crystal	space group	case	theory	remark	result	expt.
NbCo3	I4/mmm, no. 139	at a pressure of 3 GPa	PBEsol	-	net moment 0.5 μB/atom	NbCo3 (C15, Fd-3m) at ambient pressure: saturation moment per atom = 0.128 μB
Sn3Cd2SeTe4	R3m	-	PET-MAD-S 1.6 (machine-learned potential)	-	elastic constant C44 21.51 GPa; Poisson's ratio (Hill average) 0.314; longitudinal speed of sound in a polycrystal 3.266 km/s; transverse speed of sound in a polycrystal 1.699 km/s; elastic Debye temperature 182.9 K	-
TiCr6Ge6	P6/mmm	-	r²SCAN	-	energy of formation 0.0 eV/atom	-
Sn2HfSe5S	Cm	-	MS-PBEl	doubtful: it includes the strain energy of another functional's geometry	energy of formation -0.6 eV/atom	-
In3Ga2P4As	I-4m2, no. 119	-	r2SCAN+D4	doubtful: it includes the strain energy of another functional's geometry	energy of formation -0.4 eV/atom	-
HfTiAsB	P6_3mc, no. 186	-	PBEsol	without LO-TO splitting	top optical phonon 569 cm-1	-
SbBTe	R-3m, no. 166	-	r2SCAN+rVV10	-	calculated band gap 0.0 eV	-
MgCo2AsP	Cm	-	r2SCAN+rVV10	doubtful: it includes the strain energy of another functional's geometry	energy relative to the I4mm order -3.038 meV/atom	-
CuHf	Pm-3m, no. 221	-	PBEsol	-	bulk modulus 142 GPa	-
Pb2GeF8	C2/m, no. 12	-	PET-MAD-S 1.6 (machine-learned potential)	-	lowest optical phonon at the zone centre (negative if imaginary) 61.62 cm⁻¹	-
Co6RhNi	Pmm2, no. 25	-	PBEsol	-	energy of formation 0.0 eV/atom	-
Sc3BiSeS5	P21/m	-	GLLB-SC	-	hole mass (harmonic mean over directions) 1.320 m_e	-
orthorhombic perovskite BaTiO3	-	sheared by +1.8% between the [001] and [010] axes	PBEsol	-	energy relative to the unstrained cell 0.321 meV/atom; shear stress 0.462 GPa	-
TiIr7	Fm-3m, no. 225	-	WC	-	density of states within about 0.2 eV of the Fermi level 0.752 states/eV per atom	-
Y3AlO6	R3, no. 146	at a pressure of 3 GPa	AM05	-	mean electron mass 0.61 m_e	-
BaAg2InSe4	I-42m	-	r2SCAN+SOC	-	volume 27 Å³/atom	-
CrCo2Ge	P4/mmm, no. 123	(110) in-plane biaxial strain of +0.8%	PBEsol	-	net moment 1.0 μB/atom	-
NdAlH6	R-3m, no. 166	-	PBEsol+U+SOC	not the ground state	largest spin moment on one atom 2.806 μB; largest orbital moment on one atom, in size 3.188 μB	-
W4IrPt3	Fmm2, no. 42	-	r²SCAN	-	energy of formation -0.3 eV/atom	-
Cd2Zn3Ga3	R32, no. 155	(0001) in-plane biaxial strain of +3%	r2SCAN+D3(BJ)	doubtful	density of states within about 0.2 eV of the Fermi level 0.346 states/eV per atom	-
SrAg3	R-3m, no. 166	-	r2SCAN+SOC	-	energy of formation -0.2 eV/atom	-
Al4NPAs2	P-4m2, no. 115	-	GFN1-xTB (tight binding)	-	elastic constant C44 28.84 GPa; Poisson's ratio (Hill average) 0.322; Vickers hardness (empirical estimate) 4.238 GPa; longitudinal speed of sound in a polycrystal 5.635 km/s; transverse speed of sound in a polycrystal 2.890 km/s; elastic Debye temperature 363.1 K	-
VTe2	R3m, no. 160	at a pressure of 1.5 GPa	LDA	-	calculated band gap 0.0 eV	-
ThTeF2	Pmmn, no. 59	-	HSE06	-	calculated band gap 2.1 eV	-
Ag3SeH	Pm-3m	-	r²SCAN	-	energy of formation 0.1 eV/atom	-
V4ZnC2As	P-6m2, no. 187	-	r2SCAN-L	-	volume 12 Å³/atom	-
Sc2FeGaC	P4/mmm, no. 123	-	PET-OMat-S (machine-learned potential)	-	lowest optical phonon at the zone centre (negative if imaginary) 53.48 cm⁻¹	-
C7H3ClN2O2	P-1, no. 2	biaxially strained by +2.25% in the (001) plane, cell otherwise fixed	r2SCAN+D3(BJ)	-	hole mass (harmonic mean over directions) 3.755 m_e; energy relative to the unstrained cell 0.755 meV/atom; mean in-plane stress, positive in tension 0.414 GPa	-
In4ZrTe4	P-1, no. 2	uniaxial strain ∥ [001]: +1%	N12	-	volume 30 Å³/atom	-
AgBiTe2	P4/mmm, no. 123	-	LDA	-	volume 28 Å³/atom	AgBiTe2 (P-3m1): volume = 29.89 Å³/atom (diffraction)
Ru6Pd5Ni	Immm	-	r2SCAN+rVV10	doubtful: it includes the strain energy of another functional's geometry	energy of formation 0.3 eV/atom	-
LiGe2P3	Cc, no. 9	-	HSE06	-	calculated band gap 1.3 eV	-